PBE predicts that AlGa2PAs2 (Imm2) has a V/N of 22.7 Å³/atom.
r2SCAN gives Ni3Sn2Bi2 (C2/m) a V/N of 19.3 Å³/atom.
CHGNet 0.3.0 (machine-learned potential) gives AlTaO4 (P2/c) a V/N of 10.3 Å³/atom. In experiments on AlTaO4 (C2/m), the volume is 11.73 Å³/atom (diffraction).
SevenNet-l3i5 (machine-learned potential) predicts that Al5Ga7C3 (P1, no. 1) has a V/N of 19.5 Å³/atom.
PBEsol gives Bi3SbS3Te3 (Cm, no. 8) a V/N of 29.6 Å³/atom.
SevenNet-0 (machine-learned potential) gives Zr4AgCu (C2/m) a V/N of 20.6 Å³/atom.
rev-vdW-DF2 gives MnBi2S2Te2 (R3m, no. 160) a V/N of 27.2 Å³/atom.
PBE gives ordered SnS1.5Te0.25Se0.25 (Cm, no. 8) a V/N of 26.1 Å³/atom.
SevenNet-l3i5 (machine-learned potential) predicts that altaite (PbTe) has a V/N of 35.4 Å³/atom. Experimentally, PbTe (Fm-3m) has a volume of 29.18 Å³/atom (diffraction).
r2SCAN gives PtCu4 (Immm, no. 71) a V/N of 12.3 Å³/atom.
PET-OMAD-S (machine-learned potential) predicts that TaOs2Al (Fm-3m, no. 225) has a V/N of 14.6 Å³/atom.
PBEsol predicts that In3AlGa2N6 (P31m, no. 157) has a V/N of 13.2 Å³/atom.
PET-OMat-S+D3(BJ) (machine-learned potential) predicts that Mo2S3Se (Pm) has a V/N of 18.0 Å³/atom.
PBE gives LaYGa2O6 (I-42m, no. 121) a V/N of 11.8 Å³/atom.
rev-vdW-DF2 gives FeC2N2Te2 (C2/m, no. 12) a V/N of 18.3 Å³/atom.
PBE+D3(BJ) predicts that cubic perovskite SrSnO3 has a V/N of 13.9 Å³/atom. In experiments on SrSnO3 (Pnma), the volume is 13.13 Å³/atom (diffraction).
LDA gives TiTaNbAl9 (Cm) a V/N of 15.3 Å³/atom.
PBEsol gives TaNbO5 (P2/m) a V/N of 17.2 Å³/atom.
PET-OMat-S (machine-learned potential) gives AuSb2 (Pa-3) a V/N of 25.8 Å³/atom. Experimentally, AuSb2 (Pa-3) has a volume of 24.60 Å³/atom (diffraction).
PET-OMAD-S (machine-learned potential) gives ordered Al0.25In0.75 (I4/mmm, no. 139) (remark: doubtful: it relaxed to a cell whose proportions differ from the given one's by over 8%) a V/N of 23.5 Å³/atom.
PBEsol predicts that ordered In0.75Ga0.25AlO3 (R3, no. 146) has a V/N of 9.9 Å³/atom.
MACE-MPA-0 (machine-learned potential) gives ordered Hf0.5Ti0.5VO4 (C222, no. 21) a V/N of 12.3 Å³/atom.
PET-OMAD-S (machine-learned potential) predicts that khatyrkite (Al2Cu) has a V/N of 14.5 Å³/atom. When Al2Cu (I4/mcm) is measured, the volume is 14.96 Å³/atom (diffraction).
MACE-MPA-0 (machine-learned potential) gives RuAl (R-3m, no. 166) a V/N of 13.6 Å³/atom. When RuAl (Pm-3m) is measured, the volume is 13.39 Å³/atom (diffraction).